With LDA+U, we obtain for CrCuO2 (C2/m) (+1.6% [001] uniaxial strain) a largest on-site spin moment of 2.837 μ_B. In experiments on unstrained CrCuO2 (R-3m), the ordered moment is 2.8 μB (single crystal, for Cr, 5 K, neutron diffraction).

With r2SCAN, we obtain for ordered Mg0.5Hg1.5GeSe4 (C2) ((001)-plane biaxial strain: +0.8%) a harmonic average of the effective mass of holes over crystal directions of 0.300 m0.

Calculations on Ag3Ir (Pmm2) (at the lattice parameters of CoAg3) with PBE yield a DOS near EF (about ±0.2 eV) of 0.797 states/eV per atom.

With PBEsol, we obtain for ordered SrZr0.5Ti0.5O3 (P4/mmm) a calculated minimum direct energy gap of 2.380 eV.